Computed values

crystal	space group	case	method	remark	E_f [eV/atom]	experiment
Ho-Fe-Al compound Ho₃Fe₆Al₂	Im-3m	-	GGA-PBE	-	-0.20	-
CaBiS2F	P4/nmm	-	LDA	doubtful: it includes the strain energy of another functional's geometry	-1.94	-
cubic TiAl₃	-	-	LDA	-	-0.42	TiAl3 (I4/mmm): formation enthalpy -149.6 kJ/mol (from fcc Al and alpha-Ti)
RbLiSe (rubidium lithium selenide)	F-43m	-	GGA-PBE	-	-0.87	-
Ti2N2FBr	Pmm2	-	SevenNet-0+D3(BJ) (machine-learned potential)	-	-1.89	-
InB₅N₆	R32	-	LDA	doubtful: it includes the strain energy of another functional's geometry	-1.15	-
InGa₃AlNAs₄	Cm	-	GGA-PBEsol	-	-0.27	-
PbGeCl6	P312	-	revPBE	doubtful: it includes the strain energy of another functional's geometry	-1.01	-
Pb₂Si₃C₃Sn₂	R3m	-	GGA-PBEsol	doubtful: it includes the strain energy of another functional's geometry	0.38	-
Co-Fe-Al compound Co₂FeAl	Fm-3m	-	revPBE	-	-0.35	Co2FeAl (alloy, Pm-3m): formation enthalpy -90 kJ/mol (298 K, high-temperature direct synthesis calorimetry)
Au4InBi	R3	-	WC	-	-0.04	-
Li₁₃Ge₅ (lithium germanide)	P-3m1	-	LDA	-	-0.43	-
NbN (niobium nitride)	P6₃mc	-	GGA-PBEsol	-	-0.91	NbN (phase not stated): formation enthalpy -237.42 kJ/mol (298 K)
TaNbV	Imma	-	WC	doubtful: it includes the strain energy of another functional's geometry	0.04	-
ZrCd3	I4/mmm	-	PET-OMAD-S (machine-learned potential)	-	-0.10	-
TaSeS	-	2D form	MACE-MPA-0 (machine-learned potential)	-	-0.96	-